AgMnNiF6 (P42nm)
functional: r2SCAN
largest single-site spin moment (m_max): 4.160 μ_B

HfMoO4 (P4/mmm)
functional: r2SCAN
remark: not the ground state
largest single-site spin moment (m_max): 1.777 μ_B

CdNiO₂ (R3̄m), +2.4% biaxial strain in the (0001) plane
functional: PBE+U
largest single-site spin moment (m_max): 1.732 μ_B
E_strained − E_unstrained: 10.16 meV per atom
mean in-plane stress σ∥ (positive = tensile): 5.633 GPa

Mn4SeTe3 (Pmm2), +5.4% shear strain between [100] and [001]
functional: rev-vdW-DF2
largest single-site spin moment (m_max): 3.563 μ_B
E_strained − E_unstrained: 2.838 meV per atom
shear component of the stress tensor: 0.673 GPa

MnZnHf₂O₆ (R3)
functional: PBE
largest single-site spin moment (m_max): 4.458 μ_B

Li₄CrF₇ (F4̄3m)
functional: r2SCAN
largest single-site spin moment (m_max): 2.880 μ_B

dinickel orthosilicate spinel, +2.4% biaxial strain in the (111) plane
functional: AM05
largest single-site spin moment (m_max): 1.552 μ_B
measured: unstrained Ni2SiO4 (Pnma): ordered moment = 2.03 μB (for Ni, 2 K, neutron powder diffraction)

manganese diiodide (MnI₂) (C2/m), +1.6% uniaxial strain along [010], other dimensions held
functional: SCAN
largest single-site spin moment (m_max): 4.459 μ_B
measured: unstrained MnI2 (CdI2 type, P-3m1): ordered moment = 4.6 μB (for Mn, helimagnetic phase)

Mn₂₃B₃C₃ (R3m)
functional: PBE
largest single-site spin moment (m_max): 2.190 μ_B

alpha-gadolinium metaborate
functional: TPSS
largest single-site spin moment (m_max): 6.710 μ_B

AuMn (Pm-3m), on the lattice of VMn
functional: PBEsol
largest single-site spin moment (m_max): 2.904 μ_B
measured: unstrained AuMn (body-centred tetragonal, c/a < 1, P4/mmm): ordered moment = 4.2 μB (for Mn)

gaspéite (nickelous carbonate)
functional: PBE
largest single-site spin moment (m_max): 1.583 μ_B
measured: ordered moment = 1.9 μB (for Ni, at 4.5 K, by neutron diffraction, on a powder)

manganese thiophosphate (MnPS₃) (C2/m)
functional: PBE
largest single-site spin moment (m_max): 4.084 μ_B
measured: ordered moment = 4.43 μB (for Mn, by neutron diffraction)

Ti₂Tc₃Mn (Cmcm)
functional: PBE
largest single-site spin moment (m_max): 1.790 μ_B

RbFeCrF₆ (Imma)
functional: PBE+U
largest single-site spin moment (m_max): 3.780 μ_B

V₂SbO₆ (P4₂nm)
functional: r2SCAN
largest single-site spin moment (m_max): 1.720 μ_B